Simulation summary

Task: estimate the r2SCAN meta-GGA result for UFr2Te3O12 (R-3m, no. 166).
Answer: nearest-neighbour Te–O distance 1.94 Å, nearest-neighbour U–O distance 2.15 Å and nearest-neighbour Fr–O distance 3.27 Å

Task: estimate the r²SCAN+rVV10 result for tetragonal BiLaOS2.
Answer: electron density-of-states effective mass 1.2 m₀, effective density of states in the conduction band at 300 K 3.1e+19 per cm³, ΔE to next CB 0.00 eV, hole mass 0.24 m₀, hole DOS effective mass 1.2 m₀ and 300 K effective density of valence-band states N_V 3.2e+19 per cm³

Task: estimate the r2SCAN meta-GGA result for antimony-121 Mössbauer spectra of SrSbO2Br (Cmcm, no. 63).
Answer: isomer shift at Sb nuclei (InSb standard) -3.38 mm/s, eQV_zz(Sb) 12.47 mm/s, zz component of the Sb electric-field-gradient tensor in its principal axis system -28.4 ×10²¹ V/m² and asymmetry parameter of the electric field gradient at Sb 0.23

Q: What does HSE06 hybrid DFT give for the palladium platinum telluride PdPt2Te4 (C2/m, no. 12)?
A: The theoretical energy gap is 0.00 eV.

Task: estimate the r²SCAN+rVV10 result for Ca2ZnSb2 (Ibam).
Answer: ε″ (interband, 0.5 eV) 0.13, ε″ (interband, 0.75 eV) 0.50, ε″ (interband, 1 eV) 0.86, ε″ (interband, 1.25 eV) 1.0, ε″ (interband, 1.5 eV) 2.0 and ε″ (interband, 2 eV) 8.3

Q: What does r²SCAN+U give for the lithium molybdenum oxide LiMoO2 (C2/m, no. 12)?
A: The average volume of lithium atoms by Bader partitioning is 3.1 Å3, the average volume of molybdenum atoms by Bader partitioning is 11.8 Å3 and the average volume of oxygen atoms by Bader partitioning is 12.8 Å3.

Q: What does r²SCAN+rVV10 give for C13H12AgN3S2 (P-1)?
A: The C44 is 3.6 GPa, the C55 is 8.8 GPa, the C66 is 4.6 GPa, the C14 is -0.2 GPa, the C15 is 6.7 GPa and the C16 is 1.2 GPa.

Task: estimate the r2SCAN meta-GGA result for the zirconium nickel sulfide Zr4Ni2S (C2/m, no. 12).
Answer: ε″ (interband, 0.5 eV) 46, ε″ (interband, 0.75 eV) 42, ε″ (interband, 1 eV) 41, ε″ (interband, 1.25 eV) 35, ε″ (interband, 1.5 eV) 26 and ε″ (interband, 2 eV) 18

Task: estimate the r2SCAN meta-GGA result for Y6As2P3Se (C2/m, no. 12).
Answer: unscreened intraband plasma energy 3.37 eV, lowest unscreened intraband plasma energy over electric-field directions 3.28 eV, energy of the lowest-lying plasmon 1.00 eV, transparency window width above the plasmon energy 0.43 eV, solar absorptance α_s (opaque) 65 % and luminous transmittance T_lum for a 10 nm thin film 44 %

Q: What does r2SCAN meta-GGA give for the Ni-Pt-Ga compound Ni3Pt3Ga2 (Pmmm, no. 47)?
A: The shear modulus G is 89.6 GPa, the modulus of elasticity is 236 GPa, the transverse contraction ratio is 0.32, the theoretical density is 14.2 g/cc, the bulk modulus under hydrostatic loading is 216 GPa and the universal anisotropic index is 0.41.

Task: estimate the r²SCAN+rVV10 result for the barium gold tin selenide BaAu2SnSe4 (C2221, no. 20).
Answer: Ba 5p orbital occupancy per atom 6.0, centroid of the occupied Ba 5p PDOS (E_VBM = 0) -13.21 eV, Au 5d orbital occupancy per atom 9.6, centroid of the occupied Au 5d PDOS (E_VBM = 0) -3.46 eV, Sn 5s orbital occupancy per atom 1.3 and centroid of the occupied Sn 5s PDOS (E_VBM = 0) -8.30 eV

Q: What does r²SCAN+rVV10 give for AgCN4H4 (P-1, no. 2)?
A: The atomic volume is 9.3 Å³/atom.
In experiments on it, the volume is 10.33 Å³/atom (298 K, diffraction).

Task: estimate the r2SCAN meta-GGA result for Co2B (I4/mcm).
Answer: dip position in the reflection spectrum 490 nm and dip reflectivity R_dip 49 %

Task: estimate the r2SCAN meta-GGA result for the Sc-Ti-Pt compound ScTi2Pt3 (P2/m, no. 10).
Answer: Sc 3d orbital occupancy per atom 1.9, mean energy of the filled scandium 3d states measured from the Fermi level -2.76 eV, Ti 3d orbital occupancy per atom 2.8, mean energy of the filled titanium 3d states measured from the Fermi level -2.24 eV, Pt 5d orbital occupancy per atom 8.9 and mean energy of the filled platinum 5d states measured from the Fermi level -4.06 eV

Task: estimate the r2SCAN meta-GGA result for the Ta-Pt-Ga compound TaPtGa (F-43m, no. 216).
Answer: ΔH_f -0.69 eV/atom

Task: estimate the HSE06 hybrid DFT result for Pb2AsI (R-3m, no. 166).
Answer: theoretical band-gap energy (incl. SOC) 0.00 eV